{"compound": "MgRu2O6", "space_group": "P-31m", "method": "HSE06", "calculated bandgap energy [eV]": 2.01}
{"compound": "Mn2BN", "space_group": "#187", "system": "double counting: fixed, bands: pbesol, kelvin: 600", "method": "PBEsol+DMFT at 600 K with a fixed double counting, paramagnetic", "paramagnetic DMFT band gap [eV]": 0.0, "mass enhancement m*/m from DFT+DMFT": 1.33, "DMFT Sommerfeld coefficient per mole of formula units [mJ/(mol K²)]": 7.2, "long-time μ_loc (DMFT) [μB]": 0.23, "highest DMFT-calculated instantaneous local moment along the quantization axis [μB]": 1.87}
{"compound": "BaFe2S4", "space_group": "P4/nbm", "system": "(310) surface", "method": "r2SCAN", "E_surf [J/m^2]": 0.41}
{"compound": "HoCr2O5", "space_group": "#14", "system": "double counting: following, kelvin: 600", "method": "PBEsol+DMFT at 600 K", "remark": "4f levels left out", "share of the density of states projected onto magnetic ions at the poorer edge of that gap [%]": 66}
{"compound": "Bi2VTe5", "space_group": "#164", "method": "r²SCAN+rVV10", "mean atomic volume [Å^3/atom]": 31.8}
{"compound": "FeCoB", "space_group": "Fmmm", "method": "r2SCAN", "shear modulus μ [GPa]": 148, "Young's modulus [GPa]": 375}
{"compound": "Mg6As", "space_group": "#147", "method": "r2SCAN", "formation energy [eV/atom]": -0.19}
{"compound": "Rh(CO2)(CO3)", "space_group": "#155", "method": "r²SCAN+rVV10", "mean atomic volume [Å^3/atom]": 13.7}
{"compound": "Li3Mn4CuP4", "space_group": "#111", "system": "transition: Néel", "method": "r²SCAN linear response", "Curie-Weiss temperature from linear response [K]": -2949}
{"compound": "NiCuAuSe", "space_group": "#25", "method": "r²SCAN+rVV10", "formation energy [eV/atom]": -0.10}
{"compound": "MgFeTe2", "space_group": "#164", "method": "r2SCAN", "mean atomic volume [Å^3/atom]": 24.6}
{"compound": "SrTaCu2As3", "space_group": "#115", "method": "r2SCAN", "formation energy [eV/atom]": -0.37}
{"compound": "Ba2CuTe3", "space_group": "#63", "system": "without spin polarization", "method": "r2SCAN", "mean atomic volume [Å^3/atom]": 38.8}
{"compound": "TaSb2", "space_group": "C2/m", "method": "r2SCAN", "calculated bandgap energy [eV]": 0.00, "expt.": "band gap 0 eV (a metal, no gap)"}
{"compound": "Er2RhSi2", "space_group": "C2/m", "method": "r2SCAN", "formation energy [eV/atom]": -1.05}
{"compound": "Li12Hf5Ni2Cu25", "space_group": "#38", "method": "r2SCAN", "formation energy [eV/atom]": -0.08}
{"compound": "LiZn2ScS4", "space_group": "#156", "system": "compare: mixture", "method": "LDA", "LDA equilibrium volume [Å^3/atom]": 17.76, "E_f (LDA) [eV/atom]": -1.336}
{"compound": "MgBe4Se5", "space_group": "#4", "method": "r²SCAN+rVV10", "mass density [g cm⁻³]": 4.05, "E_coh [eV/atom]": 4.10}
{"compound": "Ca3Sn3O4", "space_group": "#166", "method": "r2SCAN", "mass density [g cm⁻³]": 4.99, "E_coh [eV/atom]": 4.83, "density of states at the Fermi energy [per eV per atom]": 0.209}
{"compound": "LaCoNi4", "space_group": "P6/mmm", "method": "r2SCAN", "largest atomic magnetic moment [μB]": 1.72, "magnetization [T]": 0.40, "Fermi-level spin polarization magnitude [%]": 67, "energy gain of the FM state over the most stable alternative spin configuration [meV per magnetic atom]": 13}
{"compound": "Zn3AlSb3", "space_group": "C2/m", "method": "r²SCAN+rVV10", "calculated bandgap energy [eV]": 0.00}
{"compound": "ZrNbO4", "space_group": "#109", "system": "start: r²SCAN", "method": "G0W0 from r²SCAN", "G0W0 quasiparticle weight at the Fermi level (r2SCAN starting point)": 0.54, "G0W0 band narrowing at the Fermi level (r2SCAN starting point) [%]": 10, "occupied bandwidth from G₀W₀ on top of r²SCAN [eV]": 0.53}
{"compound": "Fe3Co3Ga2", "space_group": "#47", "method": "r2SCAN", "magnetic moment per atom [μB per atom]": 1.51}
{"compound": "Ag2Cu4O4(SeO3)", "space_group": "#2", "method": "r²SCAN+rVV10", "largest atomic magnetic moment [μB]": 0.58, "magnetization [T]": 0.00, "energy gain of the FM state over the most stable alternative spin configuration [meV per magnetic atom]": -54.5}